First-principles data

cubic CeBaKSbO6 (space group F-43m) by HSE06 -> computed band gap 3.8 eV
zincblende MgS by HSE06 -> computed band gap 4.5 eV
rhombohedral AgSbTe2 (space group R3m) by HSE06 -> computed band gap 0.7 eV [observed: AgSbTe2 (alloy, Fm-3m): band gap = 0.3 eV (optical reflectance)]
LiMgAlF6 (space group P-31c) by DD-r2SCANH -> computed band gap 14.6 eV
monoclinic MoVKO6 (space group Cc) by DD-r2SCANH with spin-orbit coupling -> computed band gap 4.5 eV
triclinic WCrNi2O8 (space group P1) by r2SCAN -> computed band gap 0.9 eV
Zn2InOF5 (space group Pmn21) by HSE06 -> computed band gap 4.1 eV
monoclinic AlLu3CaSiO9 (space group P2_1/c) by r2SCAN -> computed band gap 4.8 eV
monoclinic AgSbS2 (space group Cm) by HSE06 -> computed band gap 0.8 eV [observed: AgSbS2 (phase not stated): band gap = 1.72 eV]
monoclinic WHg2O4 (space group P2_1/c) by HSE06 -> computed band gap 3.6 eV
orthorhombic SnPbO4 (space group P2_12_12) by HSE06 -> computed band gap 1.6 eV
Cs5SnP3 (space group P21/c) by DD-r2SCANH with spin-orbit coupling -> computed band gap 1.9 eV
tetragonal Y2O2Te (space group I4/mmm) by DD-r2SCANH with spin-orbit coupling -> computed band gap 2.1 eV
HgIn2Te3Se (space group P1) by G0W0 with spin-orbit coupling -> computed band gap 1.2 eV
cubic SnP2F12 (space group Fd-3m) by HSE06+D3 -> computed band gap 6.5 eV
CuInP2Se6 (space group P-31c) by HSE06+D3 -> computed band gap 1.4 eV
hexagonal Tc (space group P6_3/mmc) by HSE06 -> computed band gap 0.0 eV [observed: Tc (hcp, P63/mmc): band gap = 0 eV (a metal, no gap)]
orthorhombic Ru2Ba3LiO9 (space group Cmcm) by HSE06 -> computed band gap 0.5 eV
rhombohedral NbKO3 by r2SCANh -> computed band gap 3.6 eV
trigonal MoSc2C2Se (space group P-3m1) by r2SCAN -> computed band gap 0.0 eV
orthorhombic TaAlMg2N4 (space group Pmn2_1) by HSE06 -> computed band gap 4.7 eV
tetragonal Ti2Bi2O7 (space group P4_12_12) by HSE06 -> computed band gap 3.8 eV [observed: Ti2Bi2O7 (pyrochlore, Fd-3m): band gap = 2.8 eV (approximate)]
monoclinic KB18N21 (space group Pm) by HSE06 -> computed band gap 4.7 eV
monoclinic Cd4SbP3 (space group Pc) by HSE06 -> computed band gap 0.9 eV